Computed values

According to r²SCAN+D3(BJ)-ATM, Ag substituting for Sr (next to 1 Br, 2 Cl and 3 P) in Sr4P2ClBr [P2/m] (1 in 16) has a calculated widest gap in the density of states around E_F of 1.432 eV and a calculated occupied-unoccupied gap of 0.000 eV.
At the vdW-DF3-opt2 level, substitutional Pb on the Sc site in BaSc₂Te₄ (barium scandium telluride) [Cmcm] (on 1 of 8 sublattice sites) shows a calculated widest gap in the density of states around E_F of 0.292 eV and a calculated occupied-unoccupied gap of 0.000 eV.
According to LDA, substitutional Co on the Mg site in chalcopyrite magnesium silicon diphosphide [I4̄2d] (on 1 of 16 sublattice sites) has a calculated widest gap in the density of states around E_F of 0.416 eV and a calculated occupied-unoccupied gap of 0.416 eV. In experiments on undoped MgSiP2 (chalcopyrite, I-42d), the band gap is 2.03 eV.
According to DD-RSH-CAM, substitutional Se on the O site in scheelite lutetium vanadate (12.5% Se doping) has a calculated widest gap in the density of states around E_F of 3.525 eV and a calculated occupied-unoccupied gap of 3.525 eV. In experiments on undoped LuVO4 (I41/amd), the band gap is 3.79 eV (normal-incidence reflectance maximum).
At the DD-RSH-CAM level, BeCdSe2 [P-4m2] shows a calculated widest gap in the density of states around E_F of 2.879 eV and a calculated occupied-unoccupied gap of 2.879 eV.
At the HSE06 level, Sn substituting for As (site 2 of 2) in Ga6P3As2Sb [Cm] (1 in 6) shows a calculated widest gap in the density of states around E_F of 0.548 eV and a calculated occupied-unoccupied gap of 0.000 eV.
According to r²SCAN+D3(BJ)-ATM, substitutional Al on the B site (site 1 of 2) in boron disulfide (BS₂) [P2₁/c] (on 1 of 16 sublattice sites) has a calculated widest gap in the density of states around E_F of 2.442 eV and a calculated occupied-unoccupied gap of 2.442 eV.
According to SCAN, a neutral interstitial O atom in Al₃In₃As₄Sb₂ [Cm] (36-atom host supercell) has a calculated widest gap in the density of states around E_F of 0.261 eV and a calculated occupied-unoccupied gap of 0.261 eV.
According to revM11, B-type scandium(III) oxide has a calculated widest gap in the density of states around E_F of 11.01 eV and a calculated occupied-unoccupied gap of 11.01 eV. When Sc2O3 (bixbyite, Ia-3) is measured, the band gap is 6.3 eV.
According to PBEsol, substitutional Br on the S site (next to 3 Cd and 1 Mg) in ordered Mg₀.₅Cd₀.₅S₀.₅Se₀.₅ [Pm] (on 1 of 8 sublattice sites) has a calculated widest gap in the density of states around E_F of 1.396 eV and a calculated occupied-unoccupied gap of 0.000 eV.
According to DD-r²SCANH, As substituting for S (next to 4 Mg) in Mg3Cd3S2Se4 [P3m1] (1 in 8) (remark: doubtful) has a calculated widest gap in the density of states around E_F of 1.661 eV.
At the HSE06 level, ordered Ga₀.₅Al₀.₅As₀.₅Sb₀.₅ [Cm] shows a calculated widest gap in the density of states around E_F of 1.078 eV and a calculated occupied-unoccupied gap of 1.078 eV.
According to HSE06, a neutral interstitial Cu atom in cubic antiperovskite Na₃TeH (40-atom host supercell) has a calculated widest gap in the density of states around E_F of 2.785 eV and a calculated occupied-unoccupied gap of 0.000 eV.
According to HSE06, C substituting for Si in stishovite (SiO2) [P42/mnm] (1 in 16) has a calculated widest gap in the density of states around E_F of 4.870 eV and a calculated occupied-unoccupied gap of 4.870 eV. In experiments on undoped SiO2 (P42/mnm), the optical gap is 8.75 eV (single crystal, 290 K, optical absorption threshold).
At the HSE06+D3(BJ) level, Bi₃SbSe₃Te₃ [Cm] shows a calculated widest gap in the density of states around E_F of 0.706 eV and a calculated occupied-unoccupied gap of 0.706 eV.
According to HSE06+D3(BJ), substitutional Ta on the Zr site in ZrHf₂S₂Se₄ [P3̄m1] (on 1 of 4 sublattice sites) has a calculated widest gap in the density of states around E_F of 0.203 eV and a calculated occupied-unoccupied gap of 0.000 eV.
At the GW (G₀W₀@r²SCAN) level, CaF2 [Pnma] shows a calculated widest gap in the density of states around E_F of 11.26 eV and a calculated occupied-unoccupied gap of 11.26 eV. In experiments on CaF2 (Fm-3m), the band gap is 12.0 eV (298 K).
At the HSE06 level, a neutral Al vacancy (site 1 of 3) in ScGa4Al3N8 [Cm] (32-atom cell) (remark: doubtful: the cell, or its vacuum, may be too small for this result) shows a calculated widest gap in the density of states around E_F of 2.177 eV, a calculated occupied-unoccupied gap of 2.177 eV, a net spin magnetic moment per cell of 1 μ_B and a maximum atom-resolved spin moment of 0.326 μ_B.
According to PBEsol, KIBr₆ [C2/m] has a calculated widest gap in the density of states around E_F of 0.911 eV and a calculated occupied-unoccupied gap of 0.911 eV.
At the HSE06 level, substitutional Ge on the P site (site 4 of 4) in Al₆P₄AsSb [Pm] (on 1 of 16 sublattice sites) shows a calculated widest gap in the density of states around E_F of 1.100 eV and a calculated occupied-unoccupied gap of 0.000 eV.
At the HSE06 level, a neutral Cd vacancy defect (site 3 of 6) in cadmium(II) sulfide (CdS) [P1] (36-atom host supercell) shows a calculated widest gap in the density of states around E_F of 1.810 eV and a calculated occupied-unoccupied gap of 0.000 eV. In the lab, undoped CdS (P63mc) shows a band gap of 2.5 eV.
At the HSE06 level, substitutional Se on the S site (next to 4 Bi) in CsCuBi₂S₄ (cesium copper bismuth sulfide) [P2₁/m] (on 1 of 16 sublattice sites) (remark: doubtful: the cells may differ in a second way, such as a distortion that only some of them made, so their differences needn't come from the stated change) shows a calculated widest gap in the density of states around E_F of 1.177 eV and a calculated occupied-unoccupied gap of 1.177 eV.
According to LDA, substitutional Pb on the Ge site in Ba₂GeSe₄ [P2₁/m] (on 1 of 4 sublattice sites) has a calculated widest gap in the density of states around E_F of 0.887 eV and a calculated occupied-unoccupied gap of 0.887 eV.
According to HSE06, a neutral O vacancy in CaRuO4 [I41] (24-atom cell) has a calculated widest gap in the density of states around E_F of 1.630 eV, a calculated occupied-unoccupied gap of 1.630 eV, a net spin magnetic moment per cell of 0.000 μ_B and a maximum atom-resolved spin moment of 1.385 μ_B.
According to DD-PBE0, a neutral interstitial O atom in RbHgTlCl₆ (rubidium mercury thallium chloride) [P312] (27-atom host supercell) has a calculated widest gap in the density of states around E_F of 4.429 eV and a calculated occupied-unoccupied gap of 4.429 eV.
At the HSE06+D3(BJ) level, ordered Ga₀.₈₇₅Al₀.₁₂₅Se [P3m1] shows a calculated widest gap in the density of states around E_F of 1.831 eV and a calculated occupied-unoccupied gap of 1.831 eV.
According to DD-PBE0, Cs₂Ag₂TiS₄ (cesium silver titanium sulfide) [P4₂/mcm] has a calculated widest gap in the density of states around E_F of 2.957 eV and a calculated occupied-unoccupied gap of 2.957 eV. Experiment gives it a band gap of 2.44 eV (optical absorption).
At the LDA level, AlBN₂ [P4̄m2] shows a calculated widest gap in the density of states around E_F of 2.593 eV and a calculated occupied-unoccupied gap of 2.593 eV.
According to PBEsol, substitutional N on the O site (next to 2 Ge) in AlYGeO₅ [Pbam] (on 1 of 20 sublattice sites) has a calculated widest gap in the density of states around E_F of 3.598 eV and a calculated occupied-unoccupied gap of 0.050 eV.
At the GW (G₀W₀@HSE06) level, YScN₂ (yttrium scandium nitride) [C2/m] shows a calculated widest gap in the density of states around E_F of 0.962 eV and a calculated occupied-unoccupied gap of 0.962 eV.
According to PBEsol, substitutional H on the O site (site 1 of 2) in BaNaBO₃ [C2/m] (on 1 of 24 sublattice sites) has a calculated widest gap in the density of states around E_F of 3.197 eV and a calculated occupied-unoccupied gap of 0.591 eV.
At the HSE06 level, substitutional Cl on the Br site (site 2 of 2) in CaHBr₂ [P1̄] (on 1 of 16 sublattice sites) shows a calculated widest gap in the density of states around E_F of 6.441 eV and a calculated occupied-unoccupied gap of 6.441 eV.